Simulation summary

DFT-PBEsol run on wurtzite-derived Mg2PN3, under uniaxial strain of +1% in the [001] direction finished: volume per atom = 11 A^3/atom; vs experimental value: unstrained Mg2PN3 (Cmc21): volume = 10.87 Å³/atom (diffraction)
DFT-PBEsol run on KLiAg3NBr2 (space group R3m) finished: volume per atom = 21 A^3/atom
DFT-r2SCAN run on Mg3HfZrTiN6 (space group C2) finished: volume per atom = 11 A^3/atom
SCAN+rVV10 run on MgHfAu2 (space group Fm-3m) finished: volume per atom = 18 A^3/atom
DFT-PBEsol run on ordered IrIn0.5Ga0.5 (space group P4/mmm) finished: volume per atom = 15 A^3/atom
DFT (LDA) run on CuZrP2 (space group P4/nmm) finished: volume per atom = 14 A^3/atom
DFT-HSE06 run on Ca4Cu3AuGa2 (space group Cm), (001) biaxial strain, ε = +2% finished: volume per atom = 23 A^3/atom
DFT (LDA) run on RbAu3Ge (space group R3m) finished: volume per atom = 23 A^3/atom
DFT-PBEsol run on WV2TaC4 (space group Pmm2) finished: volume per atom = 10 A^3/atom
MACE-MPA-0+D3(BJ) (machine-learned potential) run on InB2AlN4 (space group I-4) finished: volume per atom = 9 A^3/atom
rSCAN run on Ir3Ru (space group Pm-3m) finished: volume per atom = 14 A^3/atom
DFT-r2SCAN run on Ag2ZnF4 (space group I-4) finished: volume per atom = 20 A^3/atom
r2SCAN+SOC run on BaRh2GeP (space group Fmm2) finished: volume per atom = 21 A^3/atom
SCAN run on Sn2CSi5 (space group Cmm2) finished: volume per atom = 20 A^3/atom
AM05 run on YScAu2Ge2 (space group P3m1) finished: volume per atom = 19 A^3/atom
rVV10 run on PbAt2 (space group P63mc), under uniaxial strain of +1.2% in the [11-20] direction finished: volume per atom = 45 A^3/atom